Simulation summary

| Compound | Symmetry | Case | Functional | Remark | Result | observed |
|---|---|---|---|---|---|---|
| InSc<sub>2</sub>YN<sub>4</sub> | I-4m2 | - | MACE-MPA-0 (machine-learned potential) | - | lowest Γ-point phonon frequency excluding acoustic modes (imaginary reported as negative) 142.1 cm⁻¹ | - |
| SnNbS<sub>2</sub>Se<sub>2</sub> | P2/m | (100) plane strained biaxially by -0.8% | PBE+D3(BJ) | - | average DOS within approximately ±0.2 eV of the Fermi level 0.455 states/eV per atom; mean in-plane stress (negative in compression) -1.047 GPa | - |
| ScPb2NbO6 | Pmm2 | - | PBE | doubtful | reciprocal of the direction-averaged inverse hole effective mass 0.617 mₑ | - |
| SnFe<sub>2</sub>V | I4/mmm | (100) plane strained biaxially by +1% | SevenNet-l3i5 (machine-learned potential) | - | average volume per atom 13 Å³/atom | unstrained SnFe2V (Fm-3m): volume = 13.23 Å³/atom (diffraction) |
| purple plague (AuAl2) | Fm-3m | - | PBE | - | calculated density 7.499 g/cm3; mean nearest-neighbor separation 2.623 angstrom; a-axis lattice constant 6.057 angstrom; Al-site bond length averaged over the 4 nearest neighbours 2.623 angstrom | density = 7.71 g/cm³ (fcc, X-ray density from lattice constant), a = 5.995 Å (C1) |
| WSnO<sub>5</sub> | Amm2 | (010) plane strained biaxially by -2% | PBEsol | - | a-axis lattice constant 3.732 angstrom; b lattice parameter 3.841 angstrom; unit cell dimension c 13.28 angstrom; calculated density 6.673 g/cm3; mean nearest-neighbor separation 1.881 angstrom; minimum distance from O to its nearest neighbors 1.761 angstrom | - |
| ordered Mg<sub>0.5</sub>Zn<sub>0.5</sub>O | P3m1 | ε_[0001] = -2%, uniaxial | PBEsol | - | average volume per atom 12 Å³/atom | - |
| Au<sub>3</sub>La<sub>3</sub>As<sub>4</sub> | I-43d | - | MACE-MPA-0 (machine-learned potential) | - | B<sub>0</sub> 72 GPa | - |
| RhTi | Pm-3m | lattice fixed to that of FeRh | r2SCAN | without LO-TO splitting | top zone-centre optical mode 246 cm⁻¹ | - |
| ordered ZnS<sub>0.4</sub>Se<sub>0.2</sub>Te<sub>0.4</sub> | Imm2 | - | PBE | - | calculated VBM–CBM gap 1.0 eV | - |
| PbF<sub>2</sub> | P4<sub>1</sub>2<sub>1</sub>2 | - | LDA | - | electron effective mass 0.71 mₑ | - |
| ordered Hf<sub>0.5</sub>Zr<sub>0.5</sub>O<sub>2</sub> | Pc | ε_[010] = +2%, uniaxial | MACE-MPA-0 (machine-learned potential) | - | average volume per atom 12 Å³/atom | - |